Calculated properties

crystal & space group & case & expt. & method & remark & result \\
\hline
Li2UN2 & P-3m1 & - & - & r2SCAN+D4 & - & V/N 11.5 Å³ per atom \\
Na2ScHf2As3S2 & I4/mmm & - & - & r2SCAN+rVV10 & - & rigidity modulus 45 GPa; elastic modulus (E) 112 GPa \\
Ba2Ni2GeP & Cmc21 & - & - & r2SCAN & - & highest magnetic moment on any atom 0.25 Bohr magnetons; Js 0.00 T; absolute DOS spin polarization at EF 0.00 %; min(E_non-FM) − EFM -6 meV per magnetic atom \\
La2MgMoO6 & P21/c & - & - & r2SCAN+U & - & density 6.44 g/cm3; energy above the convex hull of competing phases -16 meV atom⁻¹ \\
ZnBe8(SeO5)(SeO4)8 & P1 & (-111) facet & - & r2SCAN & may be polar & E_surf 0.63 J/m² \\
TaNS & P213 & - & - & r2SCAN+rVV10 & - & formation energy -1.20 eV per atom \\
ThNb2C3 & Immm & - & - & PBEsol & - & formation energy -0.52 eV per atom \\
CaBeGe & P4/nmm & - & - & r2SCAN & - & net magnetic moment μ 0.00 μB per atom \\
Sr6Pb12(OH)4S15Br2 & C2/m & - & - & vdW-DF3-opt2 & - & density 5.94 g/cm3 \\
calcium monotelluride & F-43m & no spin & CaTe (Fm-3m): volume 31.93 Å³/atom (diffraction) & r2SCAN+rVV10 & - & V/N 43.8 Å³ per atom \\
Ir4B5 & P63/mmc & face: (0 0 1) & - & r2SCAN, with faces that a learned potential relaxed and DFT didn't & - & energy of formation of a 5 nm nanocrystal based on surface slabs optimised with an ML potential instead of DFT 0.029 eV per atom \\
Ba2PdH4 & P21/m & (20-1) surface & - & r2SCAN+rVV10 & - & ionisation energy 2.55 eV \\
BiAuSe2 & P2/m & (001) facet & - & r2SCAN+rVV10 & - & E_surf 0.16 J/m² \\
Li2(NH3)2AsH & P1 & (001) facet & - & band alignment in G0W0 (on r2SCAN's bands) & from the mean of two unlike faces & E_vac − E_VBM (G0W0, lowest-energy surface) 4.26 eV; EA (G0W0) 0.38 eV \\
Ba2CuO3 & Immm & (011) facet & - & r2SCAN+rVV10 & - & E_surf 0.72 J/m² \\
Zn11Mn6Fe6O32 & C2/m & - & - & r2SCAN+U & - & rigidity modulus 69 GPa; elastic modulus (E) 183 GPa \\